{"compound": "Sr3CaRu2O9", "space_group": "P2_1/c, No. 14", "method": "r²SCAN", "site magnetic moment (max.) [μB]": 1.44, "μ_0M_s [T]": 0.00, "energy gain of the FM state over the most stable alternative spin configuration [meV per magnetic atom]": -93, "measured": "ordered moment = 1.77 μB (for Ru, 1.5 K, neutron powder diffraction)"}
{"compound": "U2Ir", "space_group": "C2/m, No. 12", "method": "r²SCAN", "site magnetic moment (max.) [μB]": 0.19, "μ_0M_s [T]": 0.00, "spin polarization ratio at the Fermi energy (absolute value) [%]": 0.00, "energy gain of the FM state over the most stable alternative spin configuration [meV per magnetic atom]": -26}
{"compound": "Hg8Zn3NiTe12", "space_group": "P1, No. 1", "method": "r²SCAN+rVV10", "site magnetic moment (max.) [μB]": 1.18, "μ_0M_s [T]": 0.00, "energy gain of the FM state over the most stable alternative spin configuration [meV per magnetic atom]": -30}
{"compound": "K2NaFeO3", "space_group": "P-1, No. 2", "method": "r²SCAN", "site magnetic moment (max.) [μB]": 3.53, "μ_0M_s [T]": 0.00, "energy gain of the FM state over the most stable alternative spin configuration [meV per magnetic atom]": -96}